## copper zinc silicon sulfide (Pc, no. 7)
r2SCAN results
compression modulus: 86 GPa

## Mn3Al2B2 (Cmmm, no. 65), non-spin-polarized
r2SCAN results
E_f: -0.22 eV atom⁻¹

## TiGe (P213, no. 198), (201) surface
r2SCAN results
vacuum work function: 4.12 eV

## La2In3Sn3 (P4mm)
r2SCAN results
E_f: -0.60 eV atom⁻¹

## Hf6NiSb2 (P-62m, no. 189), (10-10) surface, non-spin-polarized
PBEsol results
surface energy σ: 1.81 J m⁻²

## LiAl5O8 (F-43m, no. 216)
r2SCAN+rVV10 results
shear modulus: 125 GPa
elastic modulus: 310 GPa

## PbY4N3 (P63/mmc, no. 194)
HSE06 results
calculated E_gap: 0.00 eV

## AgHgPO4 (Fdd2, no. 43), Cr(P)
r2SCAN, against HSE06's band edges results
donor level below the CBM: 0.48 eV
ionization energy of the deepest defect level, measured from the nearer band edge: 0.48 eV

## olivine-type Mg2GeSe4
the study of doping limits (r2SCAN+rVV10, against HSE06's band edges) results
EC − EF at the n-type doping limit: 0.29 eV
p-type Fermi level limit above Ev: 0.18 eV
minimum of the electron and hole doping limits: 0.18 eV

## BaAu2Bi4 (P42/mnm, no. 136)
r2SCAN+rVV10 results
magnetization M: 0.00 μ_B/atom

## wurtzite lithium bromide
HSE06 results
calculated E_gap: 6.15 eV
lab value: LiBr (Fm-3m): band gap 7.6 eV

## La3Pd8Bi4 (Fm-3m, no. 225)
r2SCAN results
calculated E_gap: 0.00 eV

## ZrSi2O6 (C2/c, no. 15), (110) surface
r2SCAN results
valence band maximum below the vacuum level: 7.16 eV

## TcAl2 (Immm, no. 71)
r2SCAN results
lowest E_f (antisite pair): 0.59 eV

## Ce2CuGa3 (P3m1, no. 156)
r2SCAN results
E_f: -0.59 eV atom⁻¹

## LaYTe3 (Cmcm)
HSE06 results
atomic volume: 33.8 A^3/atom

## LiGaS2 (Pna21)
r2SCAN results
Eb (hydrogenic donor): 121.3 meV
effective donor Bohr radius aD: 8.3 Å
static dielectric constant for point-charge screening: 7.3

## CuCd2GaTe4 (I-4, no. 82)
r2SCAN+rVV10 results
E_f: -0.41 eV atom⁻¹

## W3Si4 (I4/mmm, no. 139)
r2SCAN results
mass per unit volume: 11.46 g/cm^3
E_hull (compound itself excluded from the hull): -3 meV/atom
energy of cohesion: 6.35 eV atom⁻¹
D(EF): 0.15 per eV per atom

## (NH4)2Mg3(SO4)3(OH)2·2H2O (Cmc21, no. 36)
r2SCAN+rVV10 results
E_f: -1.49 eV atom⁻¹

## TaNbO5 (Pnma)
r2SCAN results
shear modulus: 41 GPa
elastic modulus: 109 GPa

## In2TeSe4 (I4/m, no. 87)
the study of doping limits (r2SCAN+rVV10, against HSE06's band edges) results
p-type Fermi level limit above Ev: 0.54 eV

## K2SrP4O12 (I-4, no. 82)
r2SCAN results
compression modulus: 29 GPa

## K2(SH)I (P21/m)
r2SCAN+rVV10 results
E_f: -1.22 eV atom⁻¹

## NiNb4Se8 (P63/mmc, no. 194)
r2SCAN+rVV10 results
E_f: -0.97 eV atom⁻¹

## AlB2-type niobium diboride (P6/mmm, no. 191)
r2SCAN results
compression modulus: 297 GPa

## Cd2Ge2AsP3 (C2, no. 5)
r2SCAN results
effective electron mass mn* in the direction of lowest mass: 0.08 mₑ
largest principal value of the conduction-band effective mass tensor: 0.10 mₑ
vertical energy gap from the conduction band edge to the next band up: 0.65 eV
minimum energy separation to the next conduction band for states near the CBM: 0.57 eV
absolute CBM offset between spin channels: 0.00 eV
minimum eigenvalue of the hole effective-mass tensor: 0.17 mₑ

## BaGeTeO6 (P-6c2)
r2SCAN+rVV10 results
magnetization M: 0.00 μ_B/atom

## CeZr11O24 (Cm, no. 8)
r2SCAN results
compression modulus: 184 GPa

## SiPN3 (Cc, no. 9)
HSE06 results
calculated minimum direct energy gap: 5.91 eV

## Pd13Te2 (P-1, no. 2), face: (1 1 3)
r2SCAN results
E_surf of the energetically most favourable (113) termination: 0.93 J m⁻²
work function of the most stable (113) termination: 4.80 eV

## Ni2ZrGe (P63/mmc, no. 194), (10-16) surface
r2SCAN results
vacuum work function: 3.78 eV